First-principles data

* TiNi2Pb (space group Fm-3m, no. 225): HSE06 second-order elastic constant C44 64.89 GPa, ν (Hill average) 0.382
* Pt2NiAl3 (space group R3m), -0.5% biaxial strain in the (11-20) plane: PBEsol volume 16 Å^3/atom
* AlBNP (space group Pmc21, no. 26), +3% (001) biaxial strain: PET-OMat-S (machine-learned potential) strain energy Es 19.64 meV per atom, average in-plane stress (tensile positive) 8.335 GPa
* Ta3Al5 (space group Pmmm, no. 47): PBEsol intrinsic resistivity at 300 K 24 μΩ·cm
* GaAl3BP5 (space group R3m, no. 160), +1% (0001) biaxial strain: PBEsol (remark: without LO-TO splitting) top zone-centre optical mode 718 cm⁻¹
* Mo2Ru3Ni (space group P3m1, no. 156), shear strain of +2.25% between the [11-20] and [1-100] directions: HSE06 theoretical VBM–CBM gap 0.0 eV
* IrCuAl2 (space group Cmme, no. 67): PBEsol (remark: doubtful) intrinsic resistivity at 300 K 26 μΩ·cm
* NaPN2 (space group I-42d, no. 122), same cell size and shape as CuPN2: GAM theoretical smallest valence-to-conduction band gap at the same k-point 4.888 eV
* Ga3NP2 (space group Imm2, no. 44), +1.6% (001) biaxial strain: MS-PBEl strain energy Es 4.118 meV per atom, average in-plane stress (tensile positive) 2.221 GPa
* BeZn3S3Se (space group R3m): PBEsol θD from elastic constants 364.7 K
* Mg3Zn3S2Se4 (space group Cm): PET-MAD-S 1.6 (machine-learned potential) θD from elastic constants 289.1 K
* Na2AcLuSe4 (space group P2/m, no. 10): HSE06 lowest ω_opt(Γ) (< 0 if imaginary) 48.53 cm⁻¹
* Rb2CaCd2Te4 (space group C2/m, no. 12): r2SCAN+SOC (remark: doubtful: it includes the strain energy of another functional's geometry) E_f -1.1 eV per atom
* Nb2CrMn (space group Fm-3m, no. 225): r2SCAN+rVV10 (remark: doubtful) avg. Fermi velocity vF 3.976 10⁵ m/s
* RhAsS (space group Pca21, no. 29): N12 volume 16 Å^3/atom
* beta-NbNO, +1% (010) biaxial strain: PBEsol volume 11 Å^3/atom [experiment: unstrained NbNO (P21/c): volume 10.65 Å³/atom (diffraction)]
* W5MoAl2 (space group P-4m2): r2SCAN+SOC E_f -0.1 eV per atom
* Pd2Ag2Al (space group I4/mmm, no. 139): r²SCAN E_f -0.5 eV per atom
* ScTi2Al4 (space group I4/mmm): r²SCAN E_f -0.5 eV per atom
* Sr2RuAlO6 (space group Fm-3m, no. 225), +0.5% (001) biaxial strain: HSE12s (remark: not the ground state) theoretical VBM–CBM gap 2.3 eV
* TiAu4 (space group I4/m, no. 87), +1.6% (110) biaxial strain: EAM (force field) volume 18 Å^3/atom
* LiPt2Au9 (space group P-3m1, no. 164): HSE06 DOS within ~0.4 eV of EF 0.257 states/eV per atom
* Cu3N (space group Pm-3m), +1.6% biaxial strain in the (110) plane: PBEsol+U lowest ω_opt(Γ) (< 0 if imaginary) 84.85 cm⁻¹
* SrPbCu4O4 (space group I-4m2): r2SCAN+rVV10 hole eff. mass (directional harmonic avg.) 0.846 m0